Calculated properties

rhombohedral AgCu in R-3m, #166; EAM (force field); elastic constant C44: 31.65 GPa; Poisson's ratio (Hill average): 0.364; longitudinal speed of sound in a polycrystal: 4.101 km/s; transverse speed of sound in a polycrystal: 1.898 km/s; elastic Debye temperature: 258.4 K
tetragonal TiNi5Al4 in P4/mmm, #123, constrained to the ScNi5Al4 lattice; GGA-PBEsol; density of states within about 0.2 eV of the Fermi level: 0.685 states/eV per atom
In3Ga2As5 in Imm2, on the lattice of In3Ga2P5; r2SCANh; computed band gap: 1.4 eV
orthorhombic V2SnWS8 in Pmm2, #25; r2SCAN+D3(BJ); volume: 19 Å³ per atom
T′-La2CuO4 in I4/mmm, -2% biaxial strain in the (001) plane; r²SCAN; volume: 14 Å³ per atom [observed: unstrained La2CuO4 (Cmce): volume = 13.63 Å³/atom (diffraction)]
orthorhombic Cd3HgTe4 in Pmm2, #25; HSE06; lowest optical phonon at the zone centre (negative if imaginary): 26.87 cm⁻¹
triclinic magnesium pyrovanadate, -0.8% uniaxial strain parallel to [100]; GGA-PBEsol; volume: 12 Å³ per atom [observed: unstrained Mg2V2O7 (P-1): volume = 12.13 Å³/atom (diffraction)]
orthorhombic ScIn2AlN4 in Cmmm, #65, -1% uniaxial strain parallel to [001]; optB88-vdW; computed smallest direct gap: 1.103 eV
orthorhombic Sr2Co3O5 in Immm, #71; PET-OMat-S (machine-learned potential); volume: 13 Å³ per atom
tetragonal BaPtGa in P4/nmm, #129; r²SCAN; resistivity times mean free path, ρλ (along c): 28.81 10⁻¹⁶ Ω m²
B5N3PAs in Imm2; r2SCAN+SOC; volume: 8 Å³ per atom
Fe5Ni in P4/mmm, +3% uniaxial strain along [001]; HSE06 (remark: not the ground state); net moment: 2.6 μB per atom